compound	space group	system	theory	remark	result	measured
MnCdTe₂	P3̄m1	-	GGA-PBEsol	not the ground state	electronic DOS in a window of about ±0.2 eV centered on the Fermi energy 0.458 states/eV per atom; average Fermi velocity 3.805 10⁵ m/s; spin polarization ratio near the Fermi energy -7.34 %; max. atomic spin moment m_s 3.978 μ_B	-
corundum-type gallium sesquioxide	-	-	PET-OMat-S (machine-learned potential)	-	lowest zone-center optical phonon frequency (negative if imaginary) 136.2 cm^-1	-
Ga₈CuSc₂	P4/mmm	on the lattice of Lu2CuGa8	r2SCAN+SOC	-	calculated band gap 0.00 eV	-
SnTiTe₄	P3m1	-	r²SCAN	doubtful: it includes the strain energy of another functional's geometry	ΔE_f -0.45 eV/atom	-
Ge₂Al₂Te₅	P3̄m1	-	r²SCAN	doubtful: it includes the strain energy of another functional's geometry	ΔE_f -0.22 eV/atom	-
AlAu₄Ag	P6̄m2	-	GGA-PBE	-	V/N 17.6 Å3/atom	-
ordered CdS₀.₅Se₀.₅	P3m1	-	GGA-PBEsol	-	direction-averaged hole mass m_h (harmonic mean) 0.230 m_e	-
AlLu₄LiSe₈	F4̄3m	+2.4% biaxial strain in the (110) plane	GGA-PBE	-	conduction-band effective mass 0.25 m_e	-
VTiSi₄	F222	+2% biaxial strain in the (100) plane	AM05	-	electronic DOS in a window of about ±0.2 eV centered on the Fermi energy 0.374 states/eV per atom	-
Ti2NbTa2C5	R3m	-3% uniaxial strain along [0001]	GGA-PBE	-	electronic DOS in a window of about ±0.2 eV centered on the Fermi energy 0.314 states/eV per atom	-
1T-hafnium(IV) selenide	P3̄m1	+1.5% shear strain between [11-20] and [0001]	PBE+D3(BJ)	-	lowest zone-center optical phonon frequency (negative if imaginary) 93.57 cm^-1	-
vanadium(IV) oxide	I4₁/amd	-	revPBE	doubtful: it includes the strain energy of another functional's geometry	total-energy difference E − E_C2/m 58.05 meV/atom	-
BP	Fm-3m	-	GFN1-xTB (tight binding)	-	V/N 10.6 Å3/atom	BP (F-43m): volume 11.77 Å³/atom (diffraction)
MgMo4Al	C2/m	-2.4% biaxial strain in the (001) plane	PET-OMat-S (machine-learned potential)	-	energy difference ΔE with respect to the unstrained lattice 12.56 meV/atom; average in-plane stress (tensile positive) -5.157 GPa	-
AgNiLa	P6̄2m	-	GGA-PBEsol	-	electronic DOS in a window of about ±0.2 eV centered on the Fermi energy 0.572 states/eV per atom	-
tetragonal plumbous oxide	-	-1.5% biaxial strain in the (001) plane	HSE	-	calculated E_g^dir 3.144 eV	unstrained PbO (P4/nmm): smallest direct gap 2.84 eV (300 K, optical absorption)